Compound; Space group; Case; experiment; Method; Cell volume per atom [Å^3/atom]
Co16W6Si7; Fm-3m; -; -; r²SCAN; 11.5
RhBaB; P4/nmm; -; -; r2SCAN+rVV10; 24.7
Hf2S; P63/mmc; no spin; -; r2SCAN+rVV10; 19.2
BeMn6B2; I4/mcm; -; -; r²SCAN; 9.7
CdRb2O2; Pbcn; -; -; r2SCAN+rVV10; 20.7
AgLiF3; Cc; -; -; r2SCAN+rVV10; 12.0
HgRbF3; P4/mmm; -; HgRbF3 (Pm-3m): volume 17.86 Å³/atom (diffraction); r²SCAN; 17.6
AcRa2SbO6; P63mc; -; -; HSE06; 19.1
EuSnP; P4/nmm; -; volume 26.73 Å³/atom (diffraction); r²SCAN; 26.5
VLaN3; Pm-3m; -; -; PBE; 11.9
Mn3Li3GeAs2; P-62m; -; -; r²SCAN; 16.6
Ti3Sc7Ge2Si8; Pm; -; -; PBE; 17.4
Ni6Zr5Mg4; Amm2; -; -; r²SCAN; 17.0
Sn2PbS13; Cm; -; -; r2SCAN+rVV10; 24.8
HgCs2; Fm-3m; -; -; PBE; 70.2
Ni2O5S; I41/amd; -; -; r2SCAN+U; 10.9
Cr3CsO8; P-3; -; Cr3CsO8 (Pnma): volume 15.12 Å³/atom (diffraction); r²SCAN; 16.3
Zr2EuLaN4; R-3m; -; -; r²SCAN; 14.3
KNbAs2O8; R-3; -; -; r2SCAN+rVV10; 14.5
BaNiF4; C2/c; -; BaNiF4 (Cmc21): volume 14.59 Å³/atom (296 K, diffraction); r2SCAN+U; 14.4
ZnRh2Mn; Fm-3m; -; -; r²SCAN; 13.5
Rb2NiH2; I4/mmm; -; -; r²SCAN; 22.1
MnAgF4; P21/c; -; -; r2SCAN+rVV10; 12.9
Ga2MnRbO5; Ama2; -; -; r2SCAN+U; 15.4